DFT results

Calculations on Mo-site Te (Te_{Mo}) in wolframite-type magnesium molybdate (with 12.5% tellurium) with PBE0+SOC yield a computed widest gap near the Fermi level of 4.891 eV and a computed gap between filled and empty levels of 4.891 eV. In experiments on undoped MgMoO4 (C2/m), the band gap is 4.97 eV (single crystal, optical absorption edge).